Q: What does DFT-PBE give for Ce2CoAgIn (Pmc21) (-1% biaxial strain in the (100) plane)?
A: The D(E) averaged from about 0.2 eV below to about 0.2 eV above E_F is 1.825 states/eV per atom, the strain-induced change in total energy is 1.283 meV/atom and the mean biaxial stress (tension positive) is -0.814 GPa.

Q: What does DFT-PBEsol give for Y2BiO2 (I4/mmm) (+0.75% biaxial strain in the (001) plane)?
A: The computed band gap is 0.00 eV.
As measured, unstrained Y2BiO2 (I4/mmm) has a band gap of 0 eV (a metal, no gap).

Q: What does GFN1-xTB (tight binding) give for orthorhombic ordered Sn0.125Si0.375Ge0.5 (Amm2) (ε_biax = +2.4% in the (001) plane, all other strains zero)?
A: The strain-induced change in total energy is 12.90 meV/atom and the mean biaxial stress (tension positive) is 3.319 GPa.

Q: What does DFT-PBE give for Ba2ZrTiO6 (Fm-3m) (-1.5% uniaxial strain along [111], other dimensions held) (remark: doubtful: the result may have an error that comes from the set-up or the analysis)?
A: The electron band mass is 0.62 m_e.

Task: estimate the DFT-PBE result for arsenopyrite (iron arsenide sulfide) (ε_biax = +1% in the (100) plane) (remark: doubtful).
Answer: directionally averaged hole effective mass (harmonic mean) 1.708 m_e

Q: What does EAM (force field) give for orthorhombic Ni2Pt3CoFe2 (Cmmm) (remark: without LO-TO splitting)?
A: The highest Γ-point phonon frequency is 260 cm-1.

Q: What does MACE-MPA-0 (machine-learned potential) give for In5PAs2Sb2 (R3m) (+2% biaxial strain in the (0001) plane)?
A: The atomic volume is 32.3 Å3/atom.

Q: What does DFT (LDA) give for orthorhombic tin(IV) oxide (Pbcn) (using the PbO2 cell parameters) (remark: doubtful: it relaxed to a cell whose proportions differ from the given one's by over 8%)?
A: The D(E) averaged from about 0.4 eV below to about 0.4 eV above E_F is 0.028 states/eV per atom.

Q: What does DFT (LDA) give for hexagonal ordered CuSe0.5Te0.5 (P-6m2) (+1.6% strain applied along the [0001] axis) (remark: without LO-TO splitting)?
A: The highest Γ-point phonon frequency is 188 cm-1.

Q: What does DFT-PBE give for cubic GeTi2O4 (Fd-3m)?
A: The D(E) averaged from about 0.4 eV below to about 0.4 eV above E_F is 0.595 states/eV per atom, the spin polarisation near the Fermi level is 53.91 % and the maximum atom-resolved spin moment is 0.546 μB.

Q: What does DFT-PBEsol give for tetragonal PbHfCa2O6 (P4/mmm)?
A: The electron band mass is 0.23 m_e.

Task: estimate the DFT (LDA) result for zinc-blende CuCl (F-43m).
Answer: atomic volume 17.7 Å3/atom
Experiment gives it a volume of 19.90 Å³/atom (diffraction).

Task: estimate the DFT (LDA) result for cubic GaMn3 (Fm-3m) (FM ordering).
Answer: magnetization M 0.00 μB per atom
In experiments on GaMn3 (cubic D0_3, Fm-3m), the saturation moment per atom is 0.133 μB (film, 300 K, on V-buffered MgO, possible atomic disorder).

Task: estimate the DFT (LDA) result for PbSnI4 (R-3m) (+1.5% biaxial strain in the (0001) plane).
Answer: computed smallest direct gap 1.765 eV

Q: What does DFT-PBEsol give for orthorhombic Zr2Sr2Se3Te3 (Amm2)?
A: The atomic volume is 29.7 Å3/atom.

Task: estimate the GFN1-xTB (tight binding) result for monoclinic ordered WS1.25Se0.75 (Cm).
Answer: atomic volume 17.6 Å3/atom

Q: What does r2SCAN+rVV10 give for rhombohedral Bi5Sb3 (R3m)?
A: The isotropic shear modulus μ (Hill approximation) is 20.16 GPa, the polycrystalline Young's modulus (Hill) is 51.30 GPa, the single-crystal elastic constant C11 is 86.43 GPa, the single-crystal elastic constant C12 is 28.72 GPa, the single-crystal elastic constant C13 is 24.10 GPa and the single-crystal elastic constant C33 is 39.02 GPa.

Q: What does DFT-HSE06 give for Si2GeO6 (C222) (at 10 GPa)?
A: The computed band gap is 6.79 eV.

Task: estimate the PBEsol+D3(BJ) result for trigonal Zn2CdMgS4 (P3m1) (-2% strain applied along the [0001] axis).
Answer: computed band gap 1.52 eV

Task: estimate the DFT-PBEsol result for tetragonal NiLa2SiO6 (P4/mmm) (9 GPa) (remark: not the ground state).
Answer: magnetization M 0.05 μB per atom

Q: What does DFT-PBE give for monoclinic ordered Ge0.25Si0.75O2 (P2/m) (ε_biax = +2% in the (001) plane)?
A: The electron band mass is 0.40 m_e.

Q: What does vdW-DF2 give for orthorhombic AuAgLi3Cl5 (Imm2)?
A: The directionally averaged hole effective mass (harmonic mean) is 2.140 m_e.

Q: What does HSE06@PBE give for SnO (Pmn21) (+1.5% shear strain between [001] and [100])?
A: The computed band gap is 2.00 eV.
In experiments on unstrained SnO (P4/nmm), the band gap is 0.7 eV (indirect, optical absorption).

Task: estimate the AM05 result for TiO2 (Fm-3m) (on the lattice of HfO2).
Answer: computed band gap 0.92 eV
In the lab, unstrained TiO2 (phase not stated) shows a band gap of 3.0 eV (bulk).